Simulation summary

We ran HSE on CoNi2Pt2Pd [I-4m2] and found that its electronic density of states near the Fermi level (within about 0.4 eV) is 0.436 states/eV per atom, its spin polarisation of the electronic states near the Fermi level is -31.39 % and its max. atomic spin moment m_s is 2.280 μ_B.
When the (1 0 0) Ba6Au2Al surface [Fmmm] (slab thickness = 8.5 Å) is calculated with GGA-PBEsol, the vacuum work function is 2.53 eV.
When a two-dimensional (2D) nanosheet of titanium disulfide [R3m] (1L nanosheet) is calculated with r²SCAN+D3(BJ), the VBM depth below vacuum is 7.06 eV.
We ran DFT-LDA on the (10-10) Ti2Ge surface [P-62m] (slab thickness = 11.9 Å) and found that its vacuum work function is 3.66 eV.
We ran GGA-PBEsol on a sodium dopant on a lead site (NaPb) (next to 6 Te) in ordered PbS0.2Te0.8 [C2/m] (1 out of 15) and found that its substitution energy E_sub is -0.27 eV.
When an oxygen dopant on a nitrogen site (ON) in Sr3MgN [Pm-3m] (1 out of 8) is calculated with GGA-PBEsol, the electronic density of states near the Fermi level (within about 0.4 eV) is 0.792 states/eV per atom.
We ran HSE on an antimony dopant on a tellurium site (SbTe) (site 2 of 2) in ordered GeSe0.25Te0.75 [Cm] (1 out of 9) and found that its calculated maximum gap around the Fermi energy is 0.360 eV and its calculated E_gap (HOMO-LUMO) is 0.000 eV.
We ran r²SCAN+rVV10 on the (11-20) surface of Sc2SeS [R3m] (10.9 Å film) and found that its vacuum work function is 3.26 eV.
When scandium(III) telluride [R-3c] is calculated with r²SCAN, the atomic volume is 30.5 A^3/atom. Experimentally, Sc2Te3 (Fddd) has a volume of 29.41 Å³/atom (298 K, diffraction).
When a (10-10)-oriented film of GdPdSb (~8 Å thick) is calculated with PBEsol+U+SOC, the total magnetic moment per atom is 2.34 Bohr magnetons per atom.
We ran PET-MAD-S 1.6 (machine-learned potential) on Y3Cu4Ga4 [Immm] and found that its Hill-averaged shear modulus G_H is 47.49 GPa, its Hill-averaged Young's modulus is 119.8 GPa, its highest zone-center phonon frequency of the computed cell is 232.4 cm^-1, its isotropic Poisson ratio (VRH) is 0.262, its polycrystalline longitudinal sound velocity is 4.658 km s⁻¹ and its shear sound speed (polycrystalline) is 2.646 km s⁻¹.
We ran r²SCAN on the (1 0 0) CaY2O2 surface [I4/mmm] (slab thickness = 3.9 Å) (remark: doubtful) and found that its electronic density of states near the Fermi level (within about 0.2 eV) is 0.844 states/eV per atom.
When the (1 0 0) ScNiP surface [Pnma] (slab thickness = 6.3 Å) is calculated with r²SCAN, the electronic density of states near the Fermi level (within about 0.2 eV) is 0.697 states/eV per atom.
We ran GGA-PBEsol on Co5Ni2 [C2/m] and found that its E_form is 0.00 eV per atom.
When a neutral nickel vacancy (VNi) (4-fold site) in ScNi6P4 [P-6m2] (pure-element reservoirs, 33-atom supercell) is calculated with MACE-MPA-0 (machine-learned potential), the E_form is 1.02 eV.
When LaAuS2 [Pc] is calculated with evGW0@r²SCAN, the calculated maximum gap around the Fermi energy is 2.829 eV and the calculated E_gap (HOMO-LUMO) is 2.829 eV.